Be2Cd3S4Te(100) surface (I-4m2), 5.8 Å thick film by r2SCAN+D3(BJ) -> E_vac − E_VBM 4.22 eV
wurtzite magnesium telluride(10-10) surface, 7.9 Å thick film by r2SCAN+D4 -> E_vac − E_VBM 6.08 eV
Cd2STe(11-20) surface (P3m1), 8.6 Å thick film by HSE06 -> E_vac − E_VBM 6.05 eV
AuAlSe2 (Pmn21), 2D sheet, 4-layer by LDA -> E_vac − E_VBM 4.94 eV
MoO3, P substituting for O (site 1 of 3) in a sheet, 4.17% P by PBEsol (remark: doubtful) -> E_vac − E_VBM 7.53 eV
GeSi2 (C2/m), (001) surface, 22.5 Å film, hydrogen-capped by PBE -> E_vac − E_VBM 4.36 eV
quartz (silica) (P3221), (0001)-oriented surface, 9.1 Å thick film by r²SCAN -> E_vac − E_VBM 8.73 eV [expt.: SiO2 (amorphous): ionisation energy = 9.4 eV]
ZnTe (F-43m), (110) surface, 6.6 Å film by RPBE+D3(BJ) -> E_vac − E_VBM 5.19 eV [expt.: ionisation energy = 5.75 eV ((110) face)]